compound; space group; functional; volume [Å³/atom]; lab value
Sr2AlSbO6; P63mc; DFT (r2SCAN); 13; -
Li9Sm2Tl5; C2; DFT (r2SCAN); 21; -
KCN; Pmmn; DFT (r2SCAN); 23; -
Bi2HgO2Br2; I4/mmm; r2SCAN+rVV10; 23; -
LiIn2SbTe2; I-4m2; DFT (r2SCAN); 34; -
PtBe; Pm-3m; DFT (r2SCAN); 11; -
RbVBr3; P63/mmc; r2SCAN+U+rVV10; 30; volume = 29.85 Å³/atom (diffraction)
BaGdScO4; P4/nmm; DFT (r2SCAN); 15; -